First-principles data

alpha-Li3N ((0001) biaxial strain, ε = -1%) was studied in GW (G₀W₀@PBEsol), where its calculated band gap equals 1.9 eV. Measurements on unstrained Li3N (hexagonal alpha-Li3N, P6/mmm) find a band gap of 2.18 eV (single crystal, optical measurement). Ba2Mn3As2O2 [I4/mmm] was studied in GGA-PBEsol (remark: not the ground state), where its net moment equals 0.8 μB per atom. Within HSE, an isolated sheet of VOCl (isotropic in-plane strain of -2%) (remark: doubtful: this k-mesh is coarse for a metal) is found to have an ionization potential of 7.0 eV. Within GGA-PBEsol, ZrSi2 [Fddd] (remark: doubtful: it includes the strain energy of another functional's geometry) is found to have an energy of formation of -0.7 eV per atom. In experiments on ZrSi2 (Cmcm), the formation enthalpy is -159 kJ/mol (298 K). Mg3FeSi2O8 [Pmc21] ((001) biaxial strain, ε_∥ = +2%, ε_⊥ = 0) was studied in GGA-PBEsol, where its net moment equals 0.3 μB per atom. α-Li3AlH6 (+3% uniaxial deformation along [0001], cell otherwise fixed) was studied in GGA-PBEsol, where its calculated smallest direct gap equals 3.586 eV. AlGaN2 [R-3m] was studied in LAK, where its volume equals 9 Å³ per atom. Ni3Al4 [C2/m] (+1% uniaxial strain along [010]) was studied in GGA-PBEsol, where its volume equals 14 Å³ per atom. Hf2ZrSiO8 [I-4m2] ((001) biaxial strain, ε = -0.75%) was studied in vdW-DF-cx, where its hole mass (harmonic mean over directions) equals 2.727 m_e. CsRbMg2Cl6 [P-6m2] ((0001) biaxial strain, ε = -2%) was studied in PBE0@PBE, where its calculated band gap equals 7.2 eV. Within HSE06@PBE, LiInO2 [I41/amd] (+1.2% biaxial strain in the (001) plane) is found to have a calculated band gap of 3.1 eV. Experimentally, unstrained LiInO2 (tetragonal, I41/amd) has a band gap of 4.0 eV (powder, UV-vis diffuse reflectance). RuAs4 [P21/c] was studied in GGA-PBE, where its shortest distance from As to its first shell of neighbours equals 2.442 Å and its longest distance from As to its first shell of neighbours equals 2.608 Å. Within MS2, Pb2ZrSnO6 [Pmm2] is found to have a calculated band gap of 2.4 eV. Within HSE06@PBE, an isolated sheet of H2CdO2 (isotropic in-plane strain of -1%) is found to have a calculated band gap of 3.8 eV. argutite (GeO2) (initial symmetry Pnnm) was studied in PW91 (remark: doubtful: it includes the strain energy of another functional's geometry), where its energy relative to the rutile structure equals -0.100 meV/atom. Hf2ZrSSe5 [P3m1] was studied in PBE+D3(BJ), where its lattice constant a equals 3.706 Å, its lattice constant c equals 18.03 Å, its density equals 6.775 g/cm³, its mean distance to the nearest neighbour equals 2.644 Å, its shortest distance from Se to its first shell of neighbours equals 2.664 Å and its longest distance from Se to its first shell of neighbours equals 2.696 Å. Within GGA-PBEsol, Ba2SnTiO6 [Amm2] (+1.5% uniaxial strain along [001], other dimensions held) is found to have a mean electron mass of 0.44 electron masses. Within GGA-PBEsol, hcp Ru [P63/mmc] (remark: without LO-TO splitting) is found to have a top optical phonon of 266 cm⁻¹. Within optB88-vdW, NbSnS4 [P-6m2] is found to have a density of states within about 0.2 eV of the Fermi level of 0.672 states/eV per atom. Re2S3Te [P3m1] was studied in rVV10, where its energy of formation equals -0.2 eV per atom. Within GGA-PBE, MnNi3 [P4/mmm] (-1.6% strain applied along the [001] axis) is found to have a lattice constant a of 2.529 Å, a lattice constant c of 6.972 Å, a density of 8.605 g/cm³, a mean distance to the nearest neighbour of 2.492 Å, a shortest distance from Ni to its first shell of neighbours of 2.487 Å and a longest distance from Ni to its first shell of neighbours of 2.529 Å. Al2AsSb [P3m1] ((0001) biaxial strain, ε_∥ = +2%, ε_⊥ = 0) was studied in PET-OMAD-S (machine-learned potential) (remark: without LO-TO splitting), where its top optical phonon equals 332 cm⁻¹. CsTlCl3 [Fm-3m] was studied in GGA-PBE, where its volume equals 36 Å³ per atom. Within r²SCAN, Hf2N [P42/mnm] (remark: without LO-TO splitting) is found to have a top optical phonon of 565 cm⁻¹.